* C5Si4Ti in R3m: GFN1-xTB (tight binding) C13 97.10 GPa, C33 348.6 GPa, C44 71.02 GPa, ν_VRH 0.281
* HHf2NaO5 in Cm: BLYP electron effective mass m* 0.64 m0
* HfO8TiZr2 in P-1, (001) in-plane biaxial strain of +3%: hybrid DFT (HSE06) calculated VBM–CBM gap 3.9 eV
* AlAuO12Sb4 in P2/m: DFT-PBE (remark: doubtful) average DOS within approximately ±0.4 eV of the Fermi level 0.101 states/eV per atom
* LiOH in P4/nmm, +0.75% uniaxial strain along [100]: GW (G₀W₀@PBE) calculated VBM–CBM gap 7.5 eV
* LaNbO4 in I4_1/a, (001) biaxial strain, ε∥ = +3%, ε⊥ = 0: DFT-PBEsol calculated VBM–CBM gap 4.1 eV; vs experimental value: LaNbO4 (C2/c): optical gap = 4.35 eV (from a fit that allows for excitons, at an unstated temperature, by diffuse reflectance, on a powder)
* M-YTaO4 in C2/c: DFT-PBEsol calculated VBM–CBM gap 3.9 eV; vs experimental value: optical gap = 5.0 eV (single crystal, absorption edge from Tauc plots of polarized transmittance)
* AsInPt5 in P4/mmm: DFT-PBE cell length a 4.059 Å, unit-cell edge length c 7.155 Å, calculated density 16.42 g cm⁻³, mean nearest-neighbour (NN) spacing 2.637 Å; vs experimental value: a = 3.997, c = 7.055 Å (tetragonal)
* SrAl2ZrO6 in R32, at 4.5 GPa: rigid-ion Morse (force field) V/N 10 Å^3/atom
* Bi2Sb4Se6Te3, sheet: HSE06@PBE calculated VBM–CBM gap 1.2 eV
* HfTiO4 in I-4m2, -2.4% biaxial strain in the (001) plane: hybrid DFT (HSE06) calculated minimum direct band gap 4.268 eV
* HfWN2 in P-6, +2.25% biaxial strain in the (0001) plane, other dimensions held: PET-MAD-S 1.6 (machine-learned potential) total energy per atom referenced to zero strain 22.94 meV atom⁻¹, mean in-plane normal stress in the tension-positive convention 13.60 GPa
* F2GaH in P4/mmm: MS2 E_f -1.6 eV/atom
* tetragonal Pt2Si, +3.6% uniaxial deformation along [100]: DFT-PBE V/N 16 Å^3/atom; vs experimental value: unstrained Pt2Si (I4/mmm): volume = 15.49 Å³/atom (diffraction)
* Sc3InAl2N6 in Cm, +1.5% biaxial strain in the (001) plane, other dimensions held: DFT-PBEsol mean nearest-neighbour (NN) spacing 2.160 Å, distance from indium to the closest atom in its first coordination shell 2.231 Å, first-shell In bond distance (max.) 2.326 Å
* Cd3S2Te in P3m1, (0001) in-plane biaxial strain of -3%: DFT (LDA) frequency of the lowest Γ-point optical mode (negative values denote imaginary frequencies) 25.91 1/cm